First-principles data

A two-dimensional structure of In5GaSe6 was studied in PBE0@PBE, where its theoretical band gap equals 2.83 eV.

Within PBE+U, NiZnTe3O8 in C2 is found to have a largest spin moment on one atom of 1.800 μB.

Within PET-OMat-S (machine-learned potential), CaCd2Sb2 in P-3m1 (on the lattice of CaMn2Sb2) (remark: without LO-TO splitting) is found to have a highest zone-center phonon frequency of 178 cm⁻¹.

Within DFT (PBE), EuZnAlP2 in P21/m (+1.5% uniaxial strain along [010]) is found to have a net magnetic moment of 1.40 μB per atom.

Within PET-OMat-S (machine-learned potential), Li2GeTeO6 in R3 (-0.5% biaxial strain in the (11-20) plane) is found to have a volume of 9.7 Å³ per atom.

When PbTiO3 (tetragonal perovskite, P4mm) is measured, the Poisson's ratio is 0.2. When PbTiO3 (P4mm) is measured, the Debye temperature is 337 K (polycrystal, calorimetric, specific heat). Within DFT (PBEsol), cubic PbTiO3 in Pm-3m is found to have a Poisson's ratio (Hill average) of 0.279, a longitudinal speed of sound in a polycrystal of 6.225 km/s, a transverse speed of sound in a polycrystal of 3.445 km/s and an elastic Debye temperature of 498.5 K.

LaYO3 in P3m1 (-1.5% uniaxial strain along [1-100]) was studied in MACE-MPA-0 (machine-learned potential), where its volume equals 15.3 Å³ per atom.

Within optB88-vdW, L12 MgAg3 is found to have a bulk modulus of 84 GPa.

κ-Co3AlC was studied in DFT (PBE) (remark: doubtful), where its density of states within about 0.2 eV of the Fermi level equals 0.532 states/eV per atom.

Sn5Ge in Cm was studied in DFT (PBEsol), where its volume equals 32.8 Å³ per atom.

In experiments on unstrained BaTiO3 (phase not stated), the electron mass is 10 m_e (smallest effective mass, slightly oxygen-deficient). cubic BaTiO3 in Pm-3m (+1.8% shear strain between [001] and [110]) was studied in DFT (r2SCAN) (remark: doubtful: the result may have an error that comes from the set-up or the analysis), where its mean electron effective mass equals 0.65 electron masses.

Within DFT (r2SCAN), Sn2STe in Pm is found to have a hole mass (harmonic mean over directions) of 0.231 m_e.

As measured, NaTaO3 (orthorhombic, Pnma) has a band gap of 4.1 eV (direct). Within DFT (r2SCAN), cubic NaTaO3 in Pm-3m is found to have a theoretical band gap of 2.79 eV.

Al4PAs2Sb in P3m1 was studied in DFT (PBE), where its lowest optical phonon at the zone centre (negative if imaginary) equals 47.19 cm⁻¹.

Within DFT (r2SCAN), Co11CuO16 in P2/m is found to have a largest spin moment on one atom of 2.620 μB.

BaMg3Al2Nb2O12 in I4mm was studied in DFT (r2SCAN), where its density equals 4.133 g/cm³, its mean distance to the nearest neighbour equals 1.928 Å, its lattice constant a equals 5.308 Å, its lattice constant c equals 18.32 Å and its mean distance from the Mg site to its 12 nearest neighbours equals 2.703 Å.

Within hybrid DFT (HSE06), zircon ThGeO4 (-2% uniaxial strain along [100]) is found to have a theoretical band gap of 5.71 eV.

Within PET-OMat-S (machine-learned potential), Al2AsSb in Cm (remark: without LO-TO splitting) is found to have a highest zone-center phonon frequency of 349 cm⁻¹.

Within PBE0, InGa3Se3S in P3m1 (+0.5% uniaxial strain along [0001]) is found to have a theoretical smallest direct gap of 2.383 eV.

Within DFT (PBE), a two-dimensional structure of BiSb5Te9 (+1% uniaxial strain along a shortest lattice vector) is found to have a hole mass (harmonic mean over directions) of 0.610 m_e, an energy relative to the unstrained cell of 0.548 meV/atom and a uniaxial stress, positive in tension of 0.534 N/m.

Within SevenNet-0 (machine-learned potential), CaZn2CdO4 in Pm is found to have a bulk modulus of 81 GPa.

PbSi4C3Ge2 in R3m was studied in rev-vdW-DF2, where its density equals 5.427 g/cm³, its mean distance to the nearest neighbour equals 2.107 Å, its lattice constant a equals 3.171 Å, its lattice constant c equals 52.78 Å and its mean distance from the Pb site to its first shell of neighbours equals 2.418 Å.

Mo4Cr4CN7 in P3m1 (+2% biaxial strain in the (0001) plane) was studied in DFT (r2SCAN) (remark: doubtful), where its density of states within about 0.4 eV of the Fermi level equals 0.599 states/eV per atom.

Within DFT (r2SCAN), Sr2Ni2O5 in Pbam is found to have a net magnetic moment of 0.24 μB per atom.